DFT results

We ran PET-OMat-S (machine-learned potential) on CsAu2I3 (space group Cmcm) and found that its lowest optical phonon at the zone centre (negative if imaginary) is -34.26 cm⁻¹.

When Sr2ZrSnO6 (strontium zirconium tin oxide) (space group #87) is calculated with DFT-PBEsol, the lowest optical phonon at the zone centre (negative if imaginary) is -77.32 cm⁻¹.

When hcp lanthanum is calculated with DFT-r2SCAN, the lowest optical phonon at the zone centre (negative if imaginary) is 36.55 cm⁻¹.

In experiments on unstrained BaFBr (P4/nmm), the refractive index is 1.724 (powder, at 589 nm, along c, grain immersion in white light). When matlockite-type BaFBr (space group P4/nmm) (-2.4% uniaxial strain along [110]) is calculated with DFT-PBEsol, the lowest optical phonon at the zone centre (negative if imaginary) is 72.21 cm⁻¹, the mean electronic relative permittivity is 3.392 and the long-wavelength refractive index (mean over directions) is 1.842.

When NiAs-type CrSb (space group P63/mmc) is calculated with DFT-PBEsol, the lowest optical phonon at the zone centre (negative if imaginary) is 140.9 cm⁻¹.

We ran PET-OMAD-S (machine-learned potential) on Al3Ta3N8 (aluminum tantalum nitride) (space group #166) and found that its lowest optical phonon at the zone centre (negative if imaginary) is 95.34 cm⁻¹.

As measured, Al0.5Ga0.5N (alloy, P63mc) has an electronic permittivity of 4.4 (film, in the basal plane, infrared ellipsometry). We ran DFT-PBE on GaAlN2 (gallium aluminum nitride) (space group #160) (in the unit cell of InAlN2) and found that its lowest optical phonon at the zone centre (negative if imaginary) is 176.5 cm⁻¹, its mean electronic relative permittivity is 6.213 and its long-wavelength refractive index (mean over directions) is 2.493.

We ran DFT-PBE on hafnium germanate (space group #65) and found that its lowest optical phonon at the zone centre (negative if imaginary) is 133.0 cm⁻¹.

When PtPdSi2 (space group P4/mmm) is calculated with PET-OMat-S (machine-learned potential), the lowest optical phonon at the zone centre (negative if imaginary) is 48.50 cm⁻¹.

When Ti5MoC6 (titanium molybdenum carbide) (space group #12) is calculated with GFN1-xTB (tight binding), the lowest optical phonon at the zone centre (negative if imaginary) is 159.8 cm⁻¹.

When Ge3Si (space group #115) (under uniaxial strain of +0.75% in the [100] direction) is calculated with DFT-PBE, the lowest optical phonon at the zone centre (negative if imaginary) is 86.25 cm⁻¹.

We ran PET-OMAD-S (machine-learned potential) on MgO (space group P42/mnm) (on the lattice of ZnO) and found that its lowest optical phonon at the zone centre (negative if imaginary) is 93.54 cm⁻¹.

We ran SevenNet-0 (machine-learned potential) on ZrNbCrN3 (space group Imm2) and found that its lowest optical phonon at the zone centre (negative if imaginary) is 111.6 cm⁻¹.

When hcp aluminum is calculated with rVV10, the lowest optical phonon at the zone centre (negative if imaginary) is 139.8 cm⁻¹.

When Ga3AlAs3Bi (space group #38) is calculated with PET-OMAD-S+D3(BJ) (machine-learned potential), the lowest optical phonon at the zone centre (negative if imaginary) is 24.42 cm⁻¹.

We ran PBE+D4 on nantokite (cuprous chloride) (under uniaxial strain of +1% in the [001] direction) and found that its lowest optical phonon at the zone centre (negative if imaginary) is 149.5 cm⁻¹.

We ran PET-OMat-S (machine-learned potential) on TiCrAlC (titanium chromium aluminum carbide) (space group #186) and found that its lowest optical phonon at the zone centre (negative if imaginary) is 97.84 cm⁻¹.

We ran PET-OMat-S (machine-learned potential) on InGaSb2 (space group P3m1) (+1% uniaxial strain along [11-20]) and found that its lowest optical phonon at the zone centre (negative if imaginary) is 32.24 cm⁻¹.

When GeO2 (P42/mnm) is measured, the electronic permittivity is 4.4 (along c) and the refractive index is 2.05 (tetragonal, rutile). When rutile GeO2 (space group P42/mnm) is calculated with DFT-PBEsol, the lowest optical phonon at the zone centre (negative if imaginary) is 151.2 cm⁻¹, the mean electronic relative permittivity is 4.404 and the long-wavelength refractive index (mean over directions) is 2.099.

We ran optB88-vdW on cubic potassium antimonide (in the unit cell of K3Bi) and found that its lowest optical phonon at the zone centre (negative if imaginary) is 58.49 cm⁻¹.

We ran RPBE on PdTe2 (space group P-3m1) and found that its lowest optical phonon at the zone centre (negative if imaginary) is 72.01 cm⁻¹.

We ran DFT-PBE on löllingite-type ruthenium diarsenide (under uniaxial strain of -1.5% in the [010] direction) and found that its lowest optical phonon at the zone centre (negative if imaginary) is 124.4 cm⁻¹.

When rutile TiO2 (space group P42/mnm) (-2% biaxial strain in the (001) plane) is calculated with GFN1-xTB (tight binding), the lowest optical phonon at the zone centre (negative if imaginary) is -184.6 cm⁻¹.

When ScSr2NbO6 (scandium strontium niobium oxide) (space group #123) is calculated with DFT-PBEsol, the lowest optical phonon at the zone centre (negative if imaginary) is -150.6 cm⁻¹.